We ran rSCAN on NaVO2 (R-3m) (on the lattice of NaCrO2) and found that its net magnetic moment is 0.50 μB/atom.
When Sb4Se3SI4 (Pm, No. 6) (-2% uniaxial deformation along [100]) is calculated with r²SCAN, the calculated band gap is 1.56 eV.
We ran MACE-MPA-0 (machine-learned potential) on γ-MgAgSb ((001) in-plane biaxial strain of +1.2%) (remark: without LO-TO splitting) and found that its highest zone-center phonon frequency is 154 cm-1.
When MgZn4S4Se (R3m, No. 160) is calculated with MACE-MPA-0 (machine-learned potential), the formation energy is -0.91 eV/atom.
We ran GGA-PBE on CoAuCu (P3m1) (at 5 GPa) and found that its net magnetic moment is 0.00 μB/atom.
We ran GGA-PBE on ZrVFe (Amm2, No. 38) and found that its net magnetic moment is 0.00 μB/atom.
When NiV2S4 (C2/m, No. 12) (applied [100]–[010] shear of +3.38%) is calculated with optB88-vdW, the density of states within about 0.2 eV of the Fermi level is 0.758 states/eV per atom, the energy relative to the unstrained cell is 2.301 meV/atom and the shear stress is 1.448 GPa.
We ran LDA on Ta3NbO10 (Pm) (+1.2% biaxial strain in the (001) plane) and found that its mean electron effective mass is 0.70 m_e.
When HfGe2SiO8 (C2) is calculated with GGA-PBEsol, the calculated band gap is 4.16 eV.
We ran PET-OMAD-S (machine-learned potential) on YScAl2N4 (C2/m, No. 12) and found that its lowest optical phonon at the zone centre (negative if imaginary) is 180.2 cm⁻¹.
When a sheet of GeSSe is calculated with PBEsol+SOC, the work function is 5.68 eV.
We ran LDA on Zr3C2 (R3m, No. 160) and found that its formation energy is -0.78 eV/atom.
When ordered Sn0.25Ge0.75Se (C2/m, No. 12) ((001) in-plane biaxial strain of -1%) is calculated with WC, the energy relative to the unstrained cell is 1.816 meV/atom and the mean in-plane stress, positive in tension is -1.263 GPa.
We ran GGA-PBEsol on TiTa2CN2 (P-6m2, No. 187) (constrained to the TiW2CN2 lattice) and found that its mean distance to the nearest neighbour is 2.153 Å and its mean distance from the Ta site to its 6 nearest neighbours is 2.188 Å.
When InGa5Sb2As4 (Pm, No. 6) is calculated with PET-OMAD-S (machine-learned potential), the shear modulus (Hill average) is 29.53 GPa, the Young's modulus (Hill average) is 75.01 GPa, the Poisson's ratio (Hill average) is 0.270, the Vickers hardness (empirical estimate) is 4.459 GPa, the longitudinal speed of sound in a polycrystal is 4.140 km/s and the transverse speed of sound in a polycrystal is 2.324 km/s.
We ran TPSS on double perovskite LiLa2RuO6 ((010) plane strained biaxially by -2.25%, remaining dimensions unchanged) and found that its net magnetic moment is 0.30 μB/atom.
When gamma-SnF2 (P41212) (+2% biaxial strain in the (001) plane) is calculated with PET-OMat-S (machine-learned potential), the energy relative to the unstrained cell is 1.190 meV/atom and the mean in-plane stress, positive in tension is 0.473 GPa.
When NaInW2O8 (P2) (on the lattice of CuInW2O8) is calculated with r²SCAN, the mean electron effective mass is 2.22 m_e.
When cubic perovskite CsCdF3 (Pm-3m) is calculated with GW (G₀W₀@PBE), the calculated band gap is 6.06 eV.
We ran r²SCAN on Cs2MnSnTe4 (Fddd, No. 70) and found that its mean electron effective mass is 0.31 m_e.
When InSc3O6 (R3, No. 146) is calculated with revTPSS (remark: doubtful: it includes the strain energy of another functional's geometry), the formation energy is -3.04 eV/atom.
We ran LDA on cubic perovskite PbSnO3 (Pm-3m) and found that its volume is 13.1 Å³/atom. In experiments on PbSnO3 (Fd-3m), the volume is 15.39 Å³/atom (diffraction).
We ran EAM (force field) on TiAl2 (Cmmm) (-1.2% biaxial strain in the (001) plane) and found that its volume is 16.4 Å³/atom. Measurements on unstrained TiAl2 (Cmmm) find a volume of 16.09 Å³/atom (diffraction).
When LiAlCl4 (P-4m2, No. 115) is calculated with revPBE+D3(BJ), the calculated smallest direct gap is 1.925 eV.